Computed values

[r²SCAN+rVV10] NaBa2O (space group Cmme): cell volume per atom = 44.4 Å³ per atom
[rev-vdW-DF2] orthorhombic Ba3ZnGa (space group Amm2): cell volume per atom = 38.8 Å³ per atom
[r²SCAN+rVV10] AgSn2As3 (space group Cc): cell volume per atom = 27.4 Å³ per atom
[r2SCAN] Sc2MgZn3 (space group P4/mmm): cell volume per atom = 18.1 Å³ per atom
[r2SCAN] CaCu10Zn2 (space group Fmmm): cell volume per atom = 13.3 Å³ per atom
[r2SCAN] tetragonal HfZr4C4 (space group I4/m): cell volume per atom = 14.5 Å³ per atom
[r2SCAN] BaYCuTe3 (space group Cmcm): cell volume per atom = 31.6 Å³ per atom [lab value: volume = 30.44 Å³/atom (diffraction)]
[r2SCAN] monoclinic YAl3N4 (space group Cm): cell volume per atom = 12.2 Å³ per atom